DFT results

1. Ni2In3 in P-3m1, +1.5% uniaxial strain along [11-20]: PBEsol volume per atom 17 A^3/atom [measured: unstrained Ni2In3 (P-3m1): volume = 17.65 Å³/atom (diffraction)]
2. KBaSb in P-62m: N12 volume per atom 40 A^3/atom
3. Hf4TiNbN6 in P3m1: PET-OMat-S (machine-learned potential) volume per atom 11 A^3/atom
4. MgS in P3m1: PBEsol volume per atom 23 A^3/atom [measured: MgS (Fm-3m): volume = 17.61 Å³/atom (diffraction)]
5. TaCoNiGa in P4/nmm: PBEsol volume per atom 13 A^3/atom
6. Tl3AsS3 in R3m, +1.6% biaxial strain in the (0001) plane: LAK volume per atom 31 A^3/atom [measured: unstrained Tl3AsS3 (R3m): volume = 26.41 Å³/atom (diffraction)]
7. ordered SrTe0.5Se0.5 in P4/mmm: PET-MAD-S 1.6 (machine-learned potential) volume per atom 31 A^3/atom
8. POI3 in Pmn2_1: rev-vdW-DF2 volume per atom 37 A^3/atom
9. NaAuC2 in P4/mmm, +1% biaxial strain in the (001) plane: r2SCAN volume per atom 18 A^3/atom
10. C3H5N5 in P21/c: HSE06+D3(BJ) volume per atom 9 A^3/atom [measured: volume = 9.31 Å³/atom (295 K, diffraction)]
11. Ta7V in Pmmm: PBEsol volume per atom 17 A^3/atom
12. Zn4N in Pm-3m: vdW-DF-cx volume per atom 14 A^3/atom
13. TaWMo2Co12 in P-6m2, +1% biaxial strain in the (0001) plane: EAM (force field) volume per atom 12 A^3/atom
14. HfTi2Te6 in P-31c: r²SCAN+D3(BJ) volume per atom 28 A^3/atom
15. Ti7Cr in I4/mmm: HSE12s volume per atom 16 A^3/atom
16. TaNO2F6 in C2/m: SevenNet-l3i5+D3(BJ) (machine-learned potential) (remark: doubtful: it relaxed to a cell whose proportions differ from the given one's by over 8%) volume per atom 15 A^3/atom